TPSS run on AgCuO in Cmme, neutral Cu-on-Ag antisite, 24-atom cell, from the pure elements (remark: doubtful: it includes the strain energy of another functional's geometry) finished: formation energy = -0.3 eV
revTPSS run on In2AlSb3 in P3m1, Mg substituting for In (site 4 of 4), 1 in 12 (remark: doubtful: it includes the strain energy of another functional's geometry) finished: substitution energy = -0.2 eV
DFT-r2SCAN run on lutetium gold germanide LuAuGe in P6_3mc, #186, (11-20) face, d_slab = 8.9 Å (remark: doubtful) finished: density of states within about 0.2 eV of the Fermi level = 0.197 states/eV per atom
HSE03 run on ZrV2O6H2 in P-3m1, #164, sheet, 2-layer-thick film finished: electron affinity = 4.7 eV
PET-OMat-S (machine-learned potential) run on Co in Fm-3m, #225 finished: shear modulus (Hill average) = 97.31 GPa, Young's modulus (Hill average) = 244.9 GPa, elastic constant C11 = 240.7 GPa, elastic constant C12 = 132.7 GPa, elastic constant C44 = 144.3 GPa, Poisson's ratio (Hill average) = 0.258 [observed: Young's modulus 199.7 GPa (β (fcc), 298 K), C11 225 GPa (298 K), C12 160 GPa (298 K), C44 92 GPa (298 K), Poisson's ratio 0.337 (β (fcc), 298 K); Co (P63/mmc): shear modulus 75 GPa]
DFT-PBE run on Hg2SSe in Cm, #8, (010) face, d_slab = 6.4 Å (remark: doubtful: it includes the strain energy of another functional's geometry) finished: surface energy = 0.2 J/m²
HSE06@PBE run on CsCdBr3 in P63/mmc, (10-10) surface, 19.8 Å film finished: electron affinity = 2.4 eV
PBE+D3(BJ) run on lithium tin nitride Li2SnN2 in P-3m1, #164, (10-11) face, d_slab = 5.0 Å finished: electron affinity = 2.0 eV